First-principles data

crystal	symmetry	case	experiment	functional	remark	result
Cu-Al compound Cu₃Al	P3̄m1	-	-	EAM (force field)	-	average volume per atom 13.0 Å3/atom
Nb4AsP3	Pmm2	-1% biaxial strain in the (001) plane	-	PBEsol	-	DOS within ~0.2 eV of EF 0.153 states/eV per atom; E_strain 3.986 meV per atom; ⟨σ∥⟩ (tension positive) -3.815 GPa
MnFe2Ni9	P-3m1	-	-	r2SCAN	-	DOS within ~0.4 eV of EF 0.544 states/eV per atom; spin polarization near EF -45.68 %; largest atomic spin magnetic moment 3.595 μB
SrZrO3	Pnma	-	-	LDA	-	calculated Eg (direct) 3.746 eV
zirconium vanadium silicide (ZrVSi₂)	Pmmm	-	-	PBEsol	-	average volume per atom 15.1 Å3/atom
barium holmium iron sulfide (BaHo₂FeS₅)	I4/mcm	-	-	PBE	-	lattice parameter a 7.655 Å; c 13.38 Å
MoO₂Se	P4/mmm	under 15 GPa	-	revPBE	-	average volume per atom 16.9 Å3/atom
ordered CuIn₀.₅Ga₀.₅O₂	P3̄m1	under 3 GPa	-	PW91	-	electron band mass 0.47 m₀
strontium titanium ruthenium oxide (Sr₂TiRuO₆)	P4/mmm	constrained to the Sr₂HfRuO₆ lattice	-	PBE	-	mean NN distance 2.185 Å; average distance from the Ti site to its 6 nearest neighbors 2.015 Å
ordered Sn₀.₂₅Si₀.₇₅	P4̄m2	-	-	GW (G0W0@PBE)	-	calculated Eg (direct) 0.932 eV
Ge₂SiN₄	P2₁/m	uniaxial [100] strain of +2%	-	PBEsol	-	E_strain 3.120 meV per atom; axial stress under uniaxial loading (tensile positive) 4.588 GPa
VTi₃Si₂Ge₂	Pm	-	-	PET-OMAD-S (machine-learned potential)	-	average volume per atom 14.6 Å3/atom
cesium copper bromide (CsCu₂Br₃)	Cmcm	-	-	PBEsol	-	mh* (harmonic average over directions) 1.558 m₀
Au-Sn compound AuSn₂	Fm3̄m	-	AuSn2 (Pbca): volume 23.72 Å³/atom (diffraction)	revPBE	-	average volume per atom 26.8 Å3/atom
cobalt platinum titanium germanide (Co₂Pt₂TiGe)	P6̄m2	-	-	MACE-MPA-0 (machine-learned potential)	-	minimum optical phonon frequency ω_min at the Γ point (imaginary modes negative) -47.88 cm-1
scandium gadolinium oxide (ScGdO₃)	P3m1	-	-	LDA (VWN)	-	largest atomic spin magnetic moment 6.872 μB
zirconium molybdenum nitride (ZrMoN₂)	P4/mmm	-	-	PBEsol	-	DOS within ~0.2 eV of EF 0.630 states/eV per atom; average band velocity magnitude at EF 5.255 10⁵ m/s
Pt-Sn compound PtSn₄	Ccce	+0.75% biaxial strain parallel to (001)	-	PBEsol	-	DOS within ~0.2 eV of EF 0.373 states/eV per atom; E_strain 0.857 meV per atom; ⟨σ∥⟩ (tension positive) 0.843 GPa
ZrSiS	P4/nmm	-	-	r2SCAN+rVV10	doubtful: it includes the strain energy of another functional's geometry	ΔHf -1.43 eV/atom
tungsten sulfide (WS₃)	P4/nmm	-	-	PBEsol	-	ΔHf -0.06 eV/atom
ordered W₀.₂₅Mo₀.₇₅Te₂	Pmm2	uniaxial [100] strain of +1%	-	rev-vdW-DF2	-	average volume per atom 25.5 Å3/atom
Na-Y-Zn-In compound NaY₂Zn₈In	Pmm2	-	-	PET-MAD-S 1.6 (machine-learned potential)	-	isotropic shear modulus μ (Hill approximation) 27.67 GPa; polycrystalline Young's modulus (Hill) 72.22 GPa; Poisson's ratio (Voigt–Reuss–Hill average) 0.305; vL (polycrystal) 3.978 km/s; transverse sound velocity vt of the polycrystalline aggregate 2.107 km/s; Debye temperature derived from elastic moduli 264.5 K
HfSi₃O₈	P4̄m2	-	-	rSCAN	-	electron band mass 0.67 m₀
Sr₃FeTeO₇	I4mm	-	-	PBE	-	crystal density 5.308 g/cm^3; mean NN distance 2.136 Å; lattice parameter a 4.020 Å; c 21.61 Å; average distance from the Te site to its 6 nearest neighbors 2.036 Å